r2SCAN+rVV10 run on HfTiSb in I4/mmm finished: average volume per atom = 19.9 Å³/atom
DFT (r2SCAN) run on TlAlW2O8 in P-3m1 finished: average volume per atom = 16.6 Å³/atom
DFT (r2SCAN) run on Na2Nb2(P2O7)3 in P63/m finished: average volume per atom = 14.6 Å³/atom
DFT (r2SCAN) run on iron arsenic sulfide in P21212 finished: average volume per atom = 14.3 Å³/atom; vs experimental value: FeAsS (P-1): volume = 14.54 Å³/atom (diffraction)
DFT (r2SCAN) run on sodium auride in Cmcm finished: average volume per atom = 23.0 Å³/atom
DFT (r2SCAN) run on Sb2S3 in P21/m finished: average volume per atom = 26.3 Å³/atom; vs experimental value: Sb2S3 (Pnma): volume = 24.25 Å³/atom (173 K, diffraction)
DFT (r2SCAN) run on ZrTaRu2 in Fm-3m finished: average volume per atom = 16.4 Å³/atom
DFT (r2SCAN) run on LiMgVO4 in Cmcm finished: average volume per atom = 10.7 Å³/atom; vs experimental value: volume = 10.80 Å³/atom (293 K, diffraction)
r2SCAN+rVV10 run on ordered In2Te2Se0.5S0.5 in P3m1 finished: average volume per atom = 31.8 Å³/atom
DFT (r2SCAN) run on ilmenite cadmium metastannate in R-3 finished: average volume per atom = 13.0 Å³/atom
r2SCAN+D4 run on ZnIBr in Pmmn finished: average volume per atom = 32.5 Å³/atom
rev-vdW-DF2 run on InGaSe2 in Cm finished: average volume per atom = 25.2 Å³/atom
DFT (r2SCAN) run on TlVTeO5 in P1 finished: average volume per atom = 19.3 Å³/atom
rev-vdW-DF2 run on yttrium oxysulfide in P63/mmc finished: average volume per atom = 16.4 Å³/atom
DFT (r2SCAN) run on Cs2SnH2Br4 in C2/m finished: average volume per atom = 34.4 Å³/atom
DFT-PBEsol run on TiMoBe4 in F-43m finished: average volume per atom = 10.4 Å³/atom
DFT (r2SCAN) run on VSbO4 in C2/c finished: average volume per atom = 13.2 Å³/atom
r2SCAN+rVV10 run on CsSc(SO4)2 in P-3m1 finished: average volume per atom = 16.6 Å³/atom
DFT (r2SCAN) run on VNiSn in P63/mmc finished: average volume per atom = 15.2 Å³/atom
hybrid DFT (HSE06) run on HfNF in P4/nmm finished: average volume per atom = 12.1 Å³/atom
r2SCAN+rVV10 run on Tl2SnAs2Se6 in P-3 finished: average volume per atom = 28.3 Å³/atom
DFT (r2SCAN) run on WAl5 in P6322 finished: average volume per atom = 15.1 Å³/atom
DFT (r2SCAN) run on La2H5 in P4/mmm finished: average volume per atom = 12.7 Å³/atom
DFT (r2SCAN) run on K2ZnO2 in Cmc21 finished: average volume per atom = 25.1 Å³/atom
DFT (r2SCAN) run on VIrGe in Pnma finished: average volume per atom = 14.9 Å³/atom
DFT (r2SCAN) run on ErNb3C4 in R-3m finished: average volume per atom = 12.1 Å³/atom
r2SCAN+rVV10 run on LaPd2Ga3 in P6/mmm finished: average volume per atom = 18.1 Å³/atom; vs experimental value: volume = 18.29 Å³/atom (diffraction)
r2SCAN+D4 run on LuSeBr in Pmmn finished: average volume per atom = 29.6 Å³/atom
DFT (r2SCAN) run on Li2PdH4 in P42/mnm finished: average volume per atom = 9.4 Å³/atom
r2SCAN+rVV10 run on RaPb2As2 in R-3m finished: average volume per atom = 32.7 Å³/atom
vdW-DF3-opt2 run on niobium ditelluride in C2/m finished: average volume per atom = 26.2 Å³/atom
r2SCAN+rVV10 run on lead iodide in Pnma finished: average volume per atom = 38.6 Å³/atom; vs experimental value: PbI2 (R-3m): volume = 41.84 Å³/atom (diffraction)